| Compound | Symmetry | System | measured | Theory | Remark | Result |
|---|---|---|---|---|---|---|
| Zn2CsBO3Cl2 | R32 | neutral Cs-site vacancy, periodic cell with 36 atoms | - | HISS | - | theoretical largest gap near EF 6.332 eV; theoretical energy separation between the highest filled and lowest empty states 0.188 eV; total magnetic moment per cell 1 μ_B; largest atomic spin magnetic moment 0.113 μ_B |
| Cu2ZnSiS4 | Pmn21 | - | band gap = 3.04 eV (orthorhombic, wurtzite-derived) | LC-ωPBE | - | theoretical largest gap near EF 7.633 eV; theoretical energy separation between the highest filled and lowest empty states 7.633 eV |
| Al2GaP3 | Pm | Se on the P site (site 4 of 6), 1 in every 12 substituted | - | HSE06 hybrid DFT | - | theoretical largest gap near EF 1.947 eV; theoretical energy separation between the highest filled and lowest empty states 0.000 eV |
| silver sesquioxide | Fdd2 | - | - | HSE06 hybrid DFT | - | theoretical largest gap near EF 1.979 eV; theoretical energy separation between the highest filled and lowest empty states 1.979 eV |
| Al4ScN5 | Cm | O on the N site (site 4 of 5), 1 in every 15 substituted | Sc0.20Al0.80N (wurtzite, P63mc): band gap = 5.4 eV (film, optical absorption) | mTASK | - | theoretical largest gap near EF 3.791 eV; theoretical energy separation between the highest filled and lowest empty states 0.000 eV |
| AlLi5S4 | P21/m | neutral Al interstitial, periodic cell with 40 atoms | - | HSE06 hybrid DFT | - | theoretical largest gap near EF 1.915 eV; theoretical energy separation between the highest filled and lowest empty states 0.000 eV |
| MnCaF5 | C2/c | Sn on the Mn site, 1 in every 4 substituted | - | HSE06 hybrid DFT | not the ground state; doubtful | theoretical largest gap near EF 2.205 eV |
| AlIn3P2Sb2 | Amm2 | - | - | r2SCANh | - | theoretical largest gap near EF 0.825 eV; theoretical energy separation between the highest filled and lowest empty states 0.825 eV |
| Se2S | P1 | - | - | DD-r2SCANH | - | theoretical largest gap near EF 2.369 eV; theoretical energy separation between the highest filled and lowest empty states 2.369 eV |
| HgCd2Se3 | Imm2 | As on the Hg site, 1 in every 5 substituted | - | rev-vdW-DF2 | - | theoretical largest gap near EF 0.596 eV; theoretical energy separation between the highest filled and lowest empty states 0.000 eV |
| orthorhombic lanthanum indium oxide | Pnma | P on the O site (4-fold site), 1 in every 24 substituted | - | r2SCAN meta-GGA | doubtful | theoretical largest gap near EF 1.491 eV |
| Al5GaAs2Sb4 | P3m1 | - | - | HSE06 hybrid DFT | - | theoretical largest gap near EF 0.837 eV; theoretical energy separation between the highest filled and lowest empty states 0.837 eV |